Simulation summary

At the r2SCAN's bands fitted to HSE06's (with spin-orbit coupling) level, IOCl [R-3] shows a HSE06+SOC band gap of the bands used (negative for band overlap) of 2.79 eV.

At the r2SCAN+U+rVV10 level, α-VO(SO4) [P4/n] shows a volume per atom of 11.0 Å3/atom. Measurements on it find a volume of 11.48 Å³/atom (diffraction).

At the r2SCAN+U level, TiV2O6 [C2/m] shows a volume per atom of 11.6 Å3/atom.

According to r2SCAN, Ga$_{11}$Ge$_{12}$Sr$_4$ [Pm$\bar{3}$n] has a lowest optical phonon frequency of 23 cm-1, a maximum zone-center phonon frequency without the nonanalytic correction of 249 cm-1 and a frequency ω for in-phase motion of strontium and its periodic copies of 59 cm-1.

According to r2SCAN, Al$_3$Ca$_2$Hf$_{18}$N$_{23}$ [R3m] has a volume per atom of 11.7 Å3/atom.

At the r2SCAN level, the (100) surface of Be2Ge5N8 [C2/m] shows an ionization potential of 5.78 eV.

At the r2SCAN+rVV10 level, the (100) surface of Au3TaTe4 [P-43m] (remark: may be polar) shows a surface energy per unit area of 0.53 J m-2.

According to r2SCAN+rVV10, Sr10Au5Bi2Sb3 [I4/mmm] has a net magnetic moment μ of 0.00 μB per atom.

At the r2SCAN+rVV10 level, ISe$_3$Tl$_6$ [P2$_1$/m] shows a formation energy of -0.42 eV atom⁻¹.

At the r2SCAN level, N$_2$NbTi [P4/mmm] shows a formation energy of -1.52 eV atom⁻¹.

At the r2SCAN level, Ca$_8$Mg$_2$NiPt [P422] shows a net magnetic moment μ of 0.00 μB per atom.

At the r2SCAN level, CuNb$_3$ [P4/nmm] shows a rigidity modulus of 36 GPa and a modulus of elasticity of 101 GPa.